TeSeMoO9 (Amm2); PBEsol (remark: doubtful); density of states within about 0.4 eV of the Fermi level 0.287 states/eV per atom
Ge₁₁C (P3m1, trigonal), +1.6% equibiaxial strain in (0001), other strain components zero; SCAN; density of states within about 0.4 eV of the Fermi level 0.081 states/eV per atom
Sn (Pmmn); PBE; density of states within about 0.4 eV of the Fermi level 0.549 states/eV per atom
CoCdO₃ (P4/mmm, tetragonal), initially P4/mmm; PBEsol; density of states within about 0.4 eV of the Fermi level 0.592 states/eV per atom; spin polarisation near the Fermi level -66.07 %; largest spin moment on one atom 1.658 μB
NbW2HfSe8 (Pmm2); rev-vdW-DF2; density of states within about 0.4 eV of the Fermi level 0.543 states/eV per atom
Sn₅Si₇ (Cm, monoclinic), at the lattice parameters of Ge₅Si₇; PBEsol; density of states within about 0.4 eV of the Fermi level 0.089 states/eV per atom
Mo₃ZrN₄ (P-3m1, trigonal), P3m1 ordering, 12% unlike pairs; r2SCAN+rVV10; density of states within about 0.4 eV of the Fermi level 0.382 states/eV per atom; energy relative to the P-3m1 order 0.000 meV/atom
MgZn2-type Fe₂Sc; PBEsol; density of states within about 0.4 eV of the Fermi level 0.950 states/eV per atom; spin polarisation near the Fermi level 2.74 %; largest spin moment on one atom 1.483 μB
NiCoVSi₃ (R3m, rhombohedral), uniaxially strained by +3.6% along [0001]; LDA; density of states within about 0.4 eV of the Fermi level 0.541 states/eV per atom
NbTi₂TaO₈ (Pmmm, orthorhombic); PBEsol; density of states within about 0.4 eV of the Fermi level 0.541 states/eV per atom; spin polarisation near the Fermi level 3.43 %; largest spin moment on one atom 0.064 μB
PtCoTi₂Si₂ (P2₁/m, monoclinic), uniaxially strained by +2.4% along [100]; PBEsol; density of states within about 0.4 eV of the Fermi level 0.650 states/eV per atom; energy relative to the unstrained cell 5.229 meV/atom; uniaxial stress, positive in tension 5.336 GPa
Co₈AlMo₂Ti (P3m1, trigonal); rev-vdW-DF2; density of states within about 0.4 eV of the Fermi level 1.441 states/eV per atom; spin polarisation near the Fermi level -4.06 %; largest spin moment on one atom 0.747 μB
PtRu₅ (Pmmn, orthorhombic), (001) plane strained biaxially by +1.5%; r2SCAN; density of states within about 0.4 eV of the Fermi level 0.959 states/eV per atom; energy relative to the unstrained cell 11.77 meV/atom; mean in-plane stress, positive in tension 9.122 GPa
CrSb2 (Fdd2), +3% biaxial strain in the (010) plane; LDA; density of states within about 0.4 eV of the Fermi level 0.374 states/eV per atom; largest spin moment on one atom 3.209 μB; vs measured: unstrained CrSb2 (marcasite, Pnnm): ordered moment = 1.94 μB (for Cr, neutron diffraction)
Bi₂MgO₅ (Cmcm, orthorhombic), under 6 GPa; PW91; density of states within about 0.4 eV of the Fermi level 0.282 states/eV per atom
Hf4AuAgAl6 (C2/m), +2% biaxial strain in the (001) plane; PBEsol (remark: doubtful: the average over energy may be far from the value at the Fermi level itself, and can even change the other way); density of states within about 0.4 eV of the Fermi level 0.661 states/eV per atom
Re₂W₂Se₇Te (Pm, monoclinic); r2SCAN+rVV10; density of states within about 0.4 eV of the Fermi level 0.154 states/eV per atom
TiW2NbS8 (P3m1), +1% biaxial strain in the (0001) plane; PBE+D3(BJ); density of states within about 0.4 eV of the Fermi level 0.305 states/eV per atom; energy relative to the unstrained cell 2.618 meV/atom; mean in-plane stress, positive in tension 2.532 GPa
Lu4PdGe8 (Pmm2), at 2.5 GPa; r2SCAN; density of states within about 0.4 eV of the Fermi level 0.311 states/eV per atom
W₈Ni₃Co (Pm-3m, cubic); PBEsol; density of states within about 0.4 eV of the Fermi level 1.171 states/eV per atom; spin polarisation near the Fermi level -10.16 %; largest spin moment on one atom 0.964 μB
L10 iron palladium, treated as non-magnetic; PBEsol; density of states within about 0.4 eV of the Fermi level 2.193 states/eV per atom; energy relative to the ferromagnetic start 721.2 meV per Fe atom
B₃N₂As (C2/m, monoclinic), at the lattice parameters of B₃N₂P; rev-vdW-DF2; density of states within about 0.4 eV of the Fermi level 0.159 states/eV per atom
Sn₆Cu₅Pd (P-3m1, trigonal); rSCAN; density of states within about 0.4 eV of the Fermi level 0.319 states/eV per atom
InAl₃Mg₁₀ (Cm, monoclinic); PBE; density of states within about 0.4 eV of the Fermi level 0.380 states/eV per atom